ordered Ge$_{0.5}$Si$_{0.5}$O$_{2}$ (Pmn2$_{1}$) by r2SCAN meta-GGA (remark: doubtful: it includes the strain energy of another functional's geometry) => ΔE$_{f}$ -2.35 eV atom⁻¹
CaCd2 (P63/mmc) by revPBE => C$_{33}$ 92.73 GPa, C$_{44}$ 23.53 GPa, Poisson's ratio from the Hill-averaged bulk and shear moduli 0.240, polycrystalline P-wave velocity 3.675 km s⁻¹, polycrystalline transverse sound velocity 2.150 km s⁻¹, elastic-constant Debye temperature T$_{D}$ 238.8 K
Eu$_{2}$Mg$_{3}$Sb$_{4}$ (Cmce) by PBE+U => maximum local spin moment 6.730 μ_B
CdO$_{2}$Sr (R-3m), on the lattice of SrCaO2 by DFT-LDA (remark: without LO-TO splitting) => highest-frequency Γ mode without LO–TO splitting 432 cm⁻¹
CoNi$_{2}$Pt$_{3}$Si$_{3}$ (P3m1) by vdW-DF-C09 => magnetic moment 0.21 Bohr magnetons per atom
CSi3O8 (R3m) by GGA-PBE (remark: doubtful: it includes the strain energy of another functional's geometry) => ΔE$_{f}$ -2.19 eV atom⁻¹
Ge$_{5}$Si$_{9}$ (R3m), +3% biaxial strain in the (10-10) plane, other dimensions held by GFN1-xTB (tight binding) => computed lowest direct band-gap energy E$_{dir}$ 0.664 eV
Fe5ZnO8 (F-43m), +0.5% uniaxial strain along [111] by GGA-PBEsol (remark: not the ground state) => magnetic moment 0.57 Bohr magnetons per atom; vs experimental value: unstrained Zn0.5Fe2.5O4 (alloy, spinel, Fd-3m): saturation moment per atom 0.829 μB
NbSi$_{4}$W (F222) by GGA-PBEsol => ΔE$_{f}$ -0.47 eV atom⁻¹
AlInN$_{10}$Sc$_{8}$ (P2/m) by DFT-LDA => smallest first-neighbour distance of indium 2.233 Å, longest In bond length in the first coordination shell 2.253 Å
GeIn (Pm-3m) by GGA-PBE => V/N 23.2 Å³/atom
ordered Ta$_{0.8}$Nb$_{0.2}$C (R-3m) by GGA-PBE => unit-cell edge length a 3.168 Å, lattice constant c 38.79 Å, density 12.96 g/cm3, average nearest-neighbour interatomic distance 2.236 Å, smallest first-neighbour distance of carbon 2.228 Å, longest C bond length in the first coordination shell 2.249 Å
GaLiTe$_{2}$ (R3m) by HSE06 hybrid DFT => computed bandgap 0.22 eV; vs experimental value: GaLiTe2 (I-42d): band gap 2.41 eV
cubic perovskite BaO$_{3}$Zr, -1.6% uniaxial strain along [110] by GGA-PBE => conduction-band effective mass 0.49 m_0
AlAs$_{2}$In$_{2}$Sb (I-4m2) by GGA-PBE => lowest optical-branch frequency at the BZ center (negative for an imaginary mode) 40.98 cm⁻¹
MoSSe, 2D sheet, +3.6% uniaxial strain along a shortest lattice vector, other dimensions held by GGA-PBE => strain energy 12.88 meV per atom, uniaxial membrane stress (negative in compression) 3.739 N/m
F$_{3}$LiMg (Cmcm) by PET-MAD-S 1.6 (machine-learned potential) (remark: without LO-TO splitting) => highest-frequency Γ mode without LO–TO splitting 539 cm⁻¹
AgAu (P-6m2) by r2SCAN meta-GGA => near-Fermi-level density of states (DOS, window half-width ≈ 0.2 eV) 0.278 states/eV per atom
PdTiZn$_{2}$ (Fm-3m) by revPBE => computed bandgap 0.00 eV
bixbyite In2O3 (Ia-3) by GGA-PBEsol => computed lowest direct band-gap energy E$_{dir}$ 1.012 eV; vs experimental value: band gap 2.8 eV (cubic)
BiCs$_{2}$F$_{6}$In (Fm-3m) by PBEsol+D3(BJ) => computed lowest direct band-gap energy E$_{dir}$ 1.583 eV
MoTaW (Fmm2) by DFT-LDA => V/N 15.8 Å³/atom
AuGaSe$_{2}$ (P-3m1) by PET-OMat-S (machine-learned potential) => lowest optical-branch frequency at the BZ center (negative for an imaginary mode) 51.63 cm⁻¹
NbS$_{8}$Sn$_{3}$ (P-6m2) by DFT-LDA (remark: doubtful) => near-Fermi-level density of states (DOS, window half-width ≈ 0.4 eV) 0.326 states/eV per atom